{"compound": "ordered PbSe0.5Te0.5", "space_group": "P3m1", "method": "r2SCAN", "calculated bandgap energy [eV]": 1.29, "expt.": "PbSe0.5Te0.5 (alloy, Fm-3m): band gap 0.3 eV (300 K, optical gap)"}
{"compound": "ordered Cd0.75Zn0.25Se", "space_group": "P3m1", "method": "HSE06", "calculated bandgap energy [eV]": 1.69}
{"compound": "rubidium fluorosulfite", "space_group": "P2_1/m", "system": "+2% biaxial strain parallel to (001)", "method": "LDA", "calculated bandgap energy [eV]": 4.07}
{"compound": "defect chalcopyrite cadmium selenogallate", "system": "(110) in-plane biaxial strain of +2%, no out-of-plane cell relaxation", "method": "PBEsol", "calculated bandgap energy [eV]": 1.25, "expt.": "unstrained CdGa2Se4 (defect chalcopyrite, I-4): band gap 2.43 eV (298 K)"}
{"compound": "CdSbGaS4", "space_group": "I-4", "method": "HSE06@PBE", "calculated bandgap energy [eV]": 1.32}
{"compound": "K3PBr6", "space_group": "Fm-3m", "method": "B3LYP", "calculated bandgap energy [eV]": 3.75}
{"compound": "SiMoN2Br4", "space_group": "Amm2", "method": "PBE", "calculated bandgap energy [eV]": 1.54}
{"compound": "Ag5NS4Cl2", "space_group": "Amm2", "method": "HSEsol", "calculated bandgap energy [eV]": 1.52}
{"compound": "SnCrO5", "space_group": "Pm", "method": "RPBE", "calculated bandgap energy [eV]": 0.54}
{"compound": "ZrSSe", "space_group": "C2/m", "method": "rev-vdW-DF2", "calculated bandgap energy [eV]": 0.32, "expt.": "ZrSSe (alloy, P-3m1): band gap 1.32 eV (optical absorption)"}
{"compound": "Ba4P2FCl", "space_group": "C2/m", "system": "-0.5% biaxial strain parallel to (010)", "method": "PBE+D4", "calculated bandgap energy [eV]": 1.35}
{"compound": "TiGeSiO6", "space_group": "P2", "method": "HSE06", "calculated bandgap energy [eV]": 6.05}